DFT results

[DFT-PBEsol] rhombohedral Y₂Te₃ [R3̄c]: volume = 34.4 A^3/atom
[DFT (r2SCAN)] hexagonal diamond Si [P63/mmc], +0.75% biaxial strain in the (0001) plane: volume = 20.4 A^3/atom; vs measured: unstrained Si (Fd-3m): volume = 20.02 Å³/atom (300 K, diffraction)
[hybrid DFT (HSE06)] rhombohedral In₂Al₃AsP₄ [R3m]: volume = 23.0 A^3/atom
[PET-OMat-S (machine-learned potential)] tetragonal Ca₂InGaN₂ [P4mm]: volume = 17.5 A^3/atom
[PET-OMAD-S (machine-learned potential)] tetragonal ZnSiN₂ [I4̄2d]: volume = 10.2 A^3/atom
[PET-OMat-S (machine-learned potential)] wurtzite CdSe, +2% (101̄0) biaxial strain: volume = 30.5 A^3/atom; vs measured: unstrained CdSe (P63mc): volume = 28.05 Å³/atom (diffraction)
[DFT (r2SCAN)] Ca2AuAs [Fm-3m]: volume = 23.6 A^3/atom
[DFT (LDA)] tetragonal RhCo₃Al₄ [P4/mmm]: volume = 11.5 A^3/atom
[rev-vdW-DF2] hexagonal Cd₂Al [P6̄2m]: volume = 21.1 A^3/atom
[MACE-MPA-0 (machine-learned potential)] orthorhombic Hf₂AlSi₂ [Immm]: volume = 16.5 A^3/atom
[PET-OMat-S (machine-learned potential)] β1-Cu₃Al [Fm3̄m]: volume = 12.4 A^3/atom
[DFT (r2SCAN)] CrB-type SrSi [Cmcm]: volume = 27.7 A^3/atom; vs measured: volume = 27.64 Å³/atom (diffraction)
[AM05] hexagonal MoIr₃ [P6₃/mmc]: volume = 14.1 A^3/atom; vs measured: volume = 14.29 Å³/atom (diffraction)
[hybrid DFT (HSE06)] tetragonal Ta₂CrRu [P4/mmm]: volume = 15.0 A^3/atom
[DFT (r2SCAN)] monoclinic La₂AgGa₃ [Cm]: volume = 23.3 A^3/atom
[r²SCANh] orthorhombic LiFeF₄ [Cmmm], uniaxial strain ε = +0.8% along [100]: volume = 10.8 A^3/atom